Computed values

r2SCAN gives GeS2 in I-4 an ion-clamped dielectric constant (r²SCAN) of 3.61. r2SCAN gives Mo<sub>2</sub>Cu<sub>2</sub>O<sub>5</sub> in C2/m, No. 12 a V/N of 11 Å³/atom. r2SCAN+U gives the (01-15) OsFeMn<sub>2</sub>O<sub>6</sub> surface in R3, No. 146 (remark: may be polar) a surface formation energy of 1.2 J/m2. r2SCAN+rVV10 predicts that AlHTe in Immm, No. 71 has a formation energy from the elements of -0.2 eV atom⁻¹. r2SCAN gives MoSc<sub>3</sub>N<sub>4</sub> in C2, No. 5 (remark: not an altermagnet) a current spin polarization P (maximized over direction) of 0.00 %, a largest altermagnetic band splitting of 0.00 eV and an average altermagnetic spin splitting of 0.000 eV. r2SCAN predicts that the (001) surface of RaAu2S2 in I41/amd has a surface formation energy of 0.5 J/m2. r2SCAN+rVV10 gives La3GaP4 in Cmc21 a magnetic moment of 0.0 μB per atom. r2SCAN predicts that RuAl<sub>2</sub>MgO<sub>6</sub> in R-3, No. 148 has a modulus of rigidity of 117 GPa and a Young's modulus of 299 GPa. r2SCAN+rVV10 predicts that Cs2SrCdI6 in R3 has a modulus of rigidity of 3 GPa and a Young's modulus of 7 GPa. r2SCAN predicts that CuPtFeCrW<sub>4</sub> in Pma2, No. 28 has a maximum atomic magnetic moment μ<sub>max</sub> of 3.24 Bohr magnetons, a net magnetization of 0.11 T and an absolute DOS spin polarization at E<sub>F</sub> of 6 %. r2SCAN predicts that AlInN<sub>2</sub> in Pca2<sub>1</sub>, No. 29 has a V/N of 13 Å³/atom. r2SCAN predicts that Li<sub>2</sub>SiO<sub>3</sub> in Cmc2<sub>1</sub>, No. 36 has a V/N of 10 Å³/atom. Measurements on it find a volume of 9.83 Å³/atom (298 K, diffraction). r2SCAN+rVV10 gives Pd<sub>3</sub>CoY<sub>4</sub>Sb<sub>4</sub> in P-43m, No. 215 a B<sub>0</sub> of 97 GPa. r2SCAN gives Nb3B in Cmcm a modulus of rigidity of 59.8 GPa and a Young's modulus of 163 GPa. r2SCAN+rVV10 predicts that Nb<sub>2</sub>RhO<sub>7</sub> in P1, No. 1 has a maximum atomic magnetic moment μ<sub>max</sub> of 0.55 Bohr magnetons, a net magnetization of 0.00 T and a ferromagnetic stabilization energy relative to the lowest competing magnetic order of -22 meV per magnetic atom. r2SCAN gives SiO<sub>2</sub> in Pbca, No. 61 a V/N of 8 Å³/atom. As measured, SiO2 (P3221) has a volume of 12.56 Å³/atom (diffraction). r2SCAN gives Zr<sub>3</sub>HfC<sub>2</sub> in P-3m1, No. 164 a B<sub>0</sub> of 124 GPa. r2SCAN gives the (112) surface of SrNi5P3 in Cmcm (no spin) a work function Φ of 4.1 eV. PBEsol+DMFT at 600 K with a fixed double counting gives Bi<sub>5</sub>TiLa<sub>3</sub> in P6<sub>3</sub>/mcm, No. 193 (double counting: fixed, kelvin: 600) a magnetic-ion share of the DMFT DOS at the gap edge where that share is smaller (0 if gapless or if a wide band sets the gap) of 0.00 %. r2SCAN+U+rVV10 predicts that Ni<sub>16</sub>O<sub>17</sub>H<sub>2</sub> in P-3m1, No. 164 has a magnetic moment of 0.0 μB per atom. r2SCAN gives Ag2ZnRuO4 in Pmma a magnetic moment of 0.0 μB per atom. r2SCAN+U gives WCrO<sub>4</sub> in Cmmm, No. 65 a modulus of rigidity of 124 GPa and a Young's modulus of 318 GPa. r2SCAN+rVV10 predicts that RuRhBiO<sub>6</sub> in P2<sub>1</sub>/m, No. 11 has a magnetic moment of 0.0 μB per atom. r2SCAN+rVV10 predicts that the (010) CdCs<sub>2</sub>Se<sub>3</sub> surface in Cc, No. 9 has a surface formation energy of 0.2 J/m2.